Simulation summary

compound & space group & system & theory & remark & result & measured \\
\hline
Ge$_2$N$_2$O & Cmc2$_1$ & under uniaxial strain of +1% in the [010] direction & HSE06+BSE & - & RI at 589 nm (incl. excitons) 2.105 & Ge2N2O (phase not stated): refractive index 1.8 (film, GeO2 layer nitrided by long ammonia anneal) \\
Mg5S3Te2 & Imm2 & - & PBEsol & - & highest Γ-point phonon frequency of the simulation cell 360.4 cm⁻¹ & - \\
Ti$_3$Fe$_2$Ga & P4/mmm & - & HSE06 & - & V/N 14 Å³/atom & - \\
baddeleyite-type TaNO & - & +2% (001) biaxial strain & LDA & - & V/N 11 Å³/atom & unstrained TaNO (P21/c): volume 10.76 Å³/atom (diffraction) \\
Ag$_2$HgSiSe$_3$Te & Cm & +1.5% (001) biaxial strain & r2SCAN & - & strain energy 1.555 meV atom⁻¹; mean in-plane stress (negative in compression) 0.601 GPa & - \\
HfTeF2 & R3m & - & r2SCAN & doubtful & CBM effective mass 1.59 m_e & - \\
Heusler TiRu2Sn & Fm-3m & - & HSE06 & - & theoretical E$_{gap}$ 0.7 eV & - \\
CuInBi & P63mc & - & optB88-vdW & - & E$_{form}$ 0.2 eV per atom & - \\
CaNi$_2$Si & Pmmn & - & HSE06 & - & DOS near E$_F$ (about ±0.2 eV) 0.271 states/eV per atom & - \\
NbHgI$_4$ & C2/m & - & HSE06+D3(BJ) & - & DOS near E$_F$ (about ±0.2 eV) 0.289 states/eV per atom & - \\
MgZn3S2SeTe & Pm & - & vdW-DF3-opt1 & - & CBM effective mass 0.13 m_e & - \\
Ba$_2$H$_3$Br & P$\bar{3}$m1 & [11$\bar{2}$0], [1$\bar{1}$00] shear strain component = +3% & GW (G₀W₀@PBE) & - & theoretical E$_{gap}$ 3.6 eV & - \\
InPS$_3$ & C2/m & - & rVV10 & without LO-TO splitting & highest phonon wavenumber at q = 0 (without LO–TO splitting) 408 cm⁻¹ & - \\
NbWTiC3 & P3m1 & on the lattice of NbWSiC3 & HSE06 & without LO-TO splitting & highest phonon wavenumber at q = 0 (without LO–TO splitting) 767 cm⁻¹ & - \\
Nb$_3$Au$_2$ & I4/mmm & uniaxial ε_[100] = +3%, ε$_⊥$ = 0 & r2SCAN & - & DOS near E$_F$ (about ±0.2 eV) 0.661 states/eV per atom; strain energy 11.95 meV atom⁻¹; longitudinal stress in uniaxial tension (+) or compression (−) 6.884 GPa & - \\
TiPt$_5$P & P4/mmm & - & PET-OMat-S (machine-learned potential) & - & V/N 15 Å³/atom & - \\
fluorite-type cobalt disilicide & Fm$\bar{3}$m & - & LDA & - & V/N 12 Å³/atom & volume 12.87 Å³/atom (diffraction) \\
TaMoSi4C6 & P3m1 & - & MACE-MPA-0 (machine-learned potential) & - & Hill-averaged shear modulus G$_H$ 99.28 GPa; VRH Young's modulus 252.9 GPa; elastic tensor component C$_{11}$ 336.7 GPa; elastic tensor component C$_{12}$ 107.8 GPa; elastic tensor component C$_{13}$ 108.8 GPa; elastic tensor component C$_{33}$ 350.9 GPa & - \\
TlIn2H3F6 & C2/m & - & LDA & doubtful & hole conductivity effective mass (directional harmonic mean) 2.057 m_e & - \\
Ag$_2$Al$_3$ & P$\bar{3}$m1 & - & MACE-MPA-0 (machine-learned potential) & - & V/N 18 Å³/atom & - \\
Hg$_4$ZnS$_4$Te & Imm2 & - & HISS & - & theoretical E$_g$^dir 0.552 eV & - \\
KYRuH6 & F-43m & - & HSE06 & without LO-TO splitting & highest phonon wavenumber at q = 0 (without LO–TO splitting) 1825 cm⁻¹ & - \\
BaMg$_2$ZnGa & I4mm & - & PBEsol & - & minimum optical phonon frequency ω$_{min}$ at the Γ point (imaginary modes negative) 89.94 cm⁻¹; phonon contribution to the basal-plane electrical resistivity at room temperature 39.38 micro-ohm cm; c-axis ρ$_e$-ph at room temperature 21.68 micro-ohm cm; electron-phonon coupling constant λ 0.483; electron mean free path λ (300 K) 6.281 nm & - \\
Ca$_2$MgGa$_3$ & R$\bar{3}$m & - & PET-MAD-S 1.6 (machine-learned potential) & without LO-TO splitting & highest phonon wavenumber at q = 0 (without LO–TO splitting) 292 cm⁻¹ & - \\